Calculated properties

With hybrid DFT (HSE06), we obtain for Al<sub>5</sub>C<sub>3</sub>N in P6<sub>3</sub>mc, #186 (biaxially strained by +3% in the (10-10) plane) a calculated minimum direct band gap of 2.411 eV.
With M06-SX, we obtain for CaWO<sub>4</sub> in P2/c, #13 a calculated minimum direct band gap of 5.722 eV.
Calculations on HfAuAl in F-43m, #216 (biaxially strained by +1% in the (001) plane) with DD-r2SCANH yield a calculated minimum direct band gap of 1.099 eV.
With hybrid DFT (HSE06), we obtain for KCaAt<sub>3</sub> in P6<sub>3</sub>/mmc, #194 a calculated minimum direct band gap of 3.146 eV.
With hybrid DFT (HSE06), we obtain for Hg2Mg3S2Te3 in R3m a calculated minimum direct band gap of 0.438 eV.
Calculations on Al<sub>4</sub>P<sub>2</sub>AsSb in R3m, #160 with WC yield a calculated minimum direct band gap of 0.665 eV.
Calculations on Sc<sub>2</sub>InAlN<sub>4</sub> in R3m, #160 with evGW0@r2SCAN yield a calculated minimum direct band gap of 2.946 eV.
With r2SCAN+D3(BJ), we obtain for SiS2 in P42/nmc (on the lattice of GeS2) a calculated minimum direct band gap of 2.223 eV.
Calculations on CdP<sub>2</sub> in I4<sub>1</sub>22, #98 with GW (G0W0@PBEsol) yield a calculated minimum direct band gap of 1.948 eV. Experiment gives CdP2 (P43212) a band gap of 2.06 eV (single crystal, 300 K).
Calculations on CsK<sub>2</sub>BiF<sub>6</sub> in R3, #146 (with the lattice vectors of CsRb<sub>2</sub>BiF<sub>6</sub>) with hybrid DFT (HSE06) yield a calculated minimum direct band gap of 6.190 eV.
Calculations on wurtzite AlP in P6<sub>3</sub>mc, #186 (under 6 GPa pressure) with r2SCAN0 yield a calculated minimum direct band gap of 4.465 eV. In experiments on AlP (cubic, F-43m) at ambient pressure, the smallest direct gap is 3.6 eV (4.2 K, at Γ point).
With PBEsol0, we obtain for KGeO<sub>6</sub>I in P312, #149 (uniaxially strained by -1.2% along [1-100]) a calculated minimum direct band gap of 5.867 eV, a ΔE vs. the undeformed cell of 1.083 meV atom⁻¹ and a longitudinal stress in uniaxial tension (+) or compression (−) of -2.000 GPa.